Calculated properties

RPBE predicts that the (010) face of Sm-Ni-Sn compound SmNi4Sn (space group Cmmm, No. 65) has a dissociative adsorption barrier of gas-phase CO (RPBE) of 0.81 eV, a DFT-RPBE CO dissociation barrier relative to the adsorbed molecule of 2.46 eV, a transition-state energy E_TS for dissociative adsorption of CO with the RPBE functional of 0.81 eV, a non-dissociative CO adsorption energy with the RPBE functional of -1.65 eV and a dissociative chemisorption energy of CO with fragments on neighbouring sites at the RPBE level of -1.12 eV.
PBE perturbation theory gives TON-framework SiGeO4 containing 0 –CF2– bridges an index of refraction of 1.509.
HSE06 gives corderoite (Hg3S2Cl2) (space group I2_13, No. 199) a calculated E_g (direct) of 3.14 eV. Measurements on it find an optical gap of 3.2 eV.
DD-r²SCANH with spin-orbit coupling predicts that GaRhCl6 (gallium rhodium chloride) (space group Fdd2, No. 43) has a calculated electronic band gap of 4.58 eV.
r²SCAN gives NaBiF4 (sodium bismuth tetrafluoride) (space group P4/mmm, No. 123) a magnetic moment of 0.00 Bohr magnetons per atom.
r²SCAN predicts that ThPt2B2C (space group I4/mmm, No. 139) has a formation energy of -0.71 eV/atom.
GW (G0W0 from r²SCAN) gives K2SnO3 (potassium metastannate) (space group Pnma, No. 62) (start: r²SCAN) a calculated electronic band gap of 4.88 eV.
r²SCAN predicts that Zn3In2O6 (space group R3m) has a magnetic moment of 0.00 Bohr magnetons per atom.
r²SCAN+D4 predicts that FeOCl-type titanium nitride bromide has a magnetic moment of 0.00 Bohr magnetons per atom.
Our DFT code (PBEsol) gives Si: silicon with 1 As, 2 N and 1 H added, in charge state +1, structure 448ba8 an energy relative to the initial configuration of -0.42 eV.
r²SCAN predicts that PrCo4B4 (praseodymium cobalt boride) (space group P4_2/n, No. 86) (remark: 4f moments left out; the magnetic order is undecided) has a largest local moment of 0.22 μ_B, a magnetization of 0.00 T, an unsigned degree of spin polarisation at E_F of 0.0 % and an energy of the lowest non-ferromagnetic order relative to the ferromagnetic state of 0.0 meV per magnetic atom.
HSE (33% exact exchange) defect and phase energies in mass action predicts that 7% ZnS-alloyed ZnSe:N (N_N = 10^16.35 cm⁻³, T_growth = 1000 °C, anion share = 0.18) has a supersaturation expressed as a chemical potential difference of -0.227 eV.
r²SCAN gives ZnAl2Rh2O7 (zinc aluminum rhodium oxide) (space group P6_3mc, No. 186) an incompressibility of 228 GPa.
HSE with exact exchange tuned to Koopmans' condition for each design gives a hole in MgO a polaron stabilisation energy of 0.338 eV, a hopping activation energy E_a of 0.0845 eV, an optical depth (E_opt) of 1.71 eV and an energy remaining after the hole is removed of 0.000 eV.
r²SCAN gives K3RhBr6 (potassium rhodium bromide) (space group P2_1/c, No. 14) a formation energy of -1.40 eV/atom.
r²SCAN predicts that B2 ZrRu (space group Pm-3m) has a calculated electronic band gap of 0.00 eV.
PBE gives CsPt2Si (space group R-3m) a cell volume per atom of 26.4 Å3/atom.
r²SCAN predicts that the Ni-Be compound Ni5Be (space group P2/m, No. 10) has a calculated density of 8.38 g/cm³, a formation energy ΔE_cp relative to the most competing phases of 47 meV/atom, a cohesive energy of 4.62 eV/atom and a total density of states (TDOS) at E_F of 0.84 per eV per atom.
VASP (PBEsol with hybrid band edges) gives silicon–germanium containing 30% germanium and 10^18 gallium atoms/cm³, annealed at 375 °C following growth at 650 °C in a hydrogen ambient of 10^−2 bar a base-10 logarithm of the hole concentration per cm³ of 17.89, an acceptor depth of 0.0326 eV, a log10 dopant solubility [cm^-3] of 19.37 and a supersaturation expressed as a chemical potential difference of -0.466 eV.
rev-vdW-DF2 predicts that matlockite-type strontium fluoride iodide has a calculated density of 4.87 g/cm³ and a formation energy ΔE_cp relative to the most competing phases of -52 meV/atom.
r²SCAN gives Ca2V2O7 (calcium pyrovanadate) (space group C2/m, No. 12) an E_ST (electron) of 0.57 eV and an energy of the self-trapped electron level below the conduction band edge of 1.41 eV.
r²SCAN+rVV10 predicts that YOs2Si2 (yttrium osmium silicide) (space group I4/mmm, No. 139) has a cell volume per atom of 16.6 Å3/atom.
VASP (PBE) predicts that Zr in a dilute Cu–Zr alloy at 325 °C has a vacancy–solute binding energy of 0.336 eV, a solute–vacancy exchange barrier of 0.153 eV, a solute relaxation volume (ΔV_rel) of 12.9 Å^3 and a log₁₀ D_solute (cm²/s) of -14.34.
r²SCAN predicts that the Nb-Os compound Nb3Os (space group P4/mmm, No. 123) has a calculated density of 11.60 g/cm³, a formation energy ΔE_cp relative to the most competing phases of 26 meV/atom, a cohesive energy of 7.14 eV/atom and a total density of states (TDOS) at E_F of 0.42 per eV per atom. Experiment gives Nb3Os (Pm-3n) a density of 11.59 g/cm³.
r²SCAN, against HSE06's band edges gives a hydrogen interstitial defect in BeB2S4 (space group I-4, No. 82) a donor level of interstitial hydrogen below the conduction-band minimum of 1.17 eV, an E_A − E_V of 2.14 eV and a min(E_T − E_V, E_C − E_T) for the deepest defect level of 1.17 eV.
HSE06 predicts that Ag2ZnI4 (space group I-4) has a calculated E_g (direct) of 3.16 eV.
Our DFT code (LDA, charged gate) gives Br/Ge2/CH3 under 2.5% compressive strain with an electron density of 1.2×10¹³ cm⁻² a Stark contribution to the band-gap shift of 18 meV and a capacitance-equivalent oxide thickness of 1.76 nm.
r²SCAN gives MgScW3N6 (magnesium scandium tungsten nitride) (space group P-31m, No. 162) a calculated density of 9.95 g/cm³, a cohesive energy of 6.38 eV/atom and a total density of states (TDOS) at E_F of 0.131 per eV per atom.
DD-r²SCANH with spin-orbit coupling predicts that RbY(SeO3)Cl2 (space group P-1) has a calculated electronic band gap of 8.00 eV.
HSE (33% exact exchange) gives c-GaN:Mg,O ([Mg] = 10^18.74 cm⁻³, [O] = 10^18.68 cm⁻³, growth temperature 1400 °C, anion share 1) an acceptor depth of 0.351 eV.
r²SCAN+rVV10 gives rock-salt NbC (space group Fm-3m) a cell volume per atom of 11.2 Å3/atom. As measured, NbC (Fm-3m) has a volume of 11.16 Å³/atom (diffraction).
r²SCAN+rVV10 predicts that LiBiCr2O8 (space group I-4) has a magnetic moment of 0.00 Bohr magnetons per atom.